PW91 predicts that w-BN has a calculated largest spacing between adjacent energy levels near the Fermi level of 5.348 eV and a calculated E_LUMO − E_HOMO of 5.348 eV. As measured, BN (phase not stated) has a band gap of 6.4 eV (300 K, indirect).
r2SCAN meta-GGA gives a two-dimensional crystal of Al5GaSe6 (remark: doubtful) an EA of 3.62 eV.
GGA-PBEsol predicts that a (001) slab of IrPtSi2 (space group P2_1/m, monoclinic) (slab thickness = 6.0 Å) has an average nearest-neighbor distance of 2.381 Å, a z_max − z_min of the slab's atomic positions of 4.641 Å and a minimum atomic pair distance r_min of 2.380 Å.
GGA-PBE gives hexagonal Li3P (space group P6_3/mmc, hexagonal) a calculated minimum direct band gap of 2.142 eV.
PBEsol+D3(BJ) gives a V_Se^0 center (site 4 of 5) in ordered Cd0.2Zn0.8Se (space group Cm, monoclinic) (30-atom cell, chemical potentials of the pure elements) (remark: doubtful: it includes the strain energy of another functional's geometry) a ΔE_f of 3.92 eV.
GGA-PBE predicts that a La_Y center in Y2NP (space group R-3m, rhombohedral) (1-in-14 replacement) has an electronic density of states near the Fermi level (within about 0.4 eV) of 0.150 states/eV per atom.
GGA-PBE predicts that an In_Sb^0 center in ordered In0.5Al0.5As0.75Sb0.25 (space group R3m, rhombohedral) (32-atom cell, chemical potentials of the pure elements) (remark: doubtful: it includes the strain energy of another functional's geometry) has a ΔE_f of 0.68 eV.
DFT-LDA gives a (001) slab of ordered Ta0.6Nb0.4 (space group C2/m, monoclinic) (slab thickness = 5.1 Å) an average nearest-neighbor distance of 2.686 Å, a z_max − z_min of the slab's atomic positions of 3.650 Å and a minimum atomic pair distance r_min of 2.679 Å.
GGA-PBE gives Ga3PAs2 (space group P3m1) an average volume per atom of 23.1 Å³ per atom.
DFT-LDA gives NbW3Se8 (space group Pmm2) an electronic density of states near the Fermi level (within about 0.4 eV) of 0.257 states/eV per atom.
GGA-PBEsol predicts that γ-TiCu (remark: doubtful: it includes the strain energy of another functional's geometry) has a formation energy of -0.14 eV/atom. As measured, it has a formation enthalpy of -22.2 kJ/mol (powder, calorimetry).
PBE+D3 predicts that the (001) surface of rock-salt AgCl (space group Fm-3m) (10.9 Å film) has a calculated minimum direct band gap of 2.261 eV. Experimentally, bulk AgCl (Fm-3m) has a smallest direct gap of 5.1 eV (roughly, at an unstated temperature, from the absorption edge).
GGA-PBE predicts that a (0001) slab of beta-Ge3N4 (slab thickness = 4.7 Å) has an EA of 5.70 eV.
HSE06@PBE gives a (11-20) slab of Al2CS (space group R3m, rhombohedral) (slab thickness = 8.7 Å) a calculated minimum direct band gap of 1.608 eV.
DFT-LDA predicts that a (11-20) slab of ScYAlN3 (space group P3m1, trigonal) (slab thickness = 4.7 Å) has an EA of 3.12 eV.
PET-OMAD-S (machine-learned potential) gives Cu2AlN2I (space group I-4m2) a B_0 of 133 GPa.
GGA-PBE gives a neutral S-on-Hf antisite (site 1 of 4) in Hf4TiS2Se8 (space group P3m1) (45-atom cell) (remark: doubtful) an electronic density of states near the Fermi level (within about 0.4 eV) of 0.109 states/eV per atom.
RPBE predicts that a (100) slab of TiNiGeSi (space group Pmn2_1, orthorhombic) (slab thickness = 5.8 Å) (remark: doubtful: it includes the strain energy of another functional's geometry) has a surface energy of 0.98 J/m².
SCAN predicts that a slab cut parallel to the (10-10) plane of Al6C3SeS2 (~10 Å thick ({11-20} of the parent hexagonal lattice), outermost Al replaced by Sc) has an EA of 1.65 eV.
GGA-PBEsol predicts that ordered NaSbTe1.5Se0.5 (space group Pm, monoclinic) has a calculated E_gap of 0.66 eV.
AM05 predicts that a Pb_Pt center (next to 5 Ge, 4 Ni and 1 Si) in ordered PtNiSi0.5Ge1.5 (space group Pm, monoclinic) (1-in-8 replacement) (remark: doubtful: it includes the strain energy of another functional's geometry) has a substitutional energy of 4.38 eV.
rSCAN gives In3P2As (space group P-3m1, trigonal) an electronic density of states near the Fermi level (within about 0.4 eV) of 0.429 states/eV per atom.
GGA-PBE gives the (100) surface of rutile GeO2 (space group P42/mnm) (11.2 Å film) a valence band maximum below the vacuum level of 8.28 eV.
GGA-PBEsol gives a V_Ti^0 center (site 1 of 3) in ordered Zr0.25Ti0.75Si0.75Ge0.25 (space group Pm, monoclinic) (32-atom supercell) a mean outward NN displacement Δr around the defect of -0.067 Å and a greatest distance moved by any host atom of 0.136 Å.
MACE-MPA-0 (machine-learned potential) predicts that LaCuSbO (space group P4/nmm, tetragonal) has a formation energy of -1.77 eV/atom.
BLYP gives a (110) slab of 3C-Ag (slab thickness = 11.7 Å) a surface energy of 0.66 J/m². Experimentally, Ag (Fm-3m) has a mean surface energy of 1.1 J/m² (at the melting point).
GGA-PBEsol gives ordered Ta1.5Nb1.5CN2 (space group Cm, monoclinic) an electronic density of states near the Fermi level (within about 0.4 eV) of 0.245 states/eV per atom.
GGA-PBEsol predicts that a V_Sb^0 center in Pd2SbHg (space group Fm-3m, cubic) (32-atom cell, chemical potentials of the pure elements) (remark: doubtful: it includes the strain energy of another functional's geometry) has a ΔE_f of 1.63 eV.
PBE0@PBE gives a (110) slab of zinc-blende CdSe (slab thickness = 12.9 Å) an EA of 3.97 eV. Experiment gives CdSe (hexagonal, P63mc) an electron affinity of 4.95 eV.
GGA-PBE predicts that a (11-20) slab of ordered HgS0.2Se0.4Te0.4 (space group R3m, rhombohedral) (slab thickness = 6.8 Å) has a surface energy of 0.12 J/m².
r2SCAN meta-GGA gives a (100) slab of PdSn (space group Pnma, orthorhombic) (slab thickness = 6.1 Å) (remark: doubtful) an electronic density of states near the Fermi level (within about 0.2 eV) of 0.550 states/eV per atom.
GGA-PBEsol predicts that dhcp K (space group P6_3/mmc, hexagonal) has an average volume per atom of 61.2 Å³ per atom. In experiments on K (Im-3m), the volume is 72.23 Å³/atom (78 K, diffraction).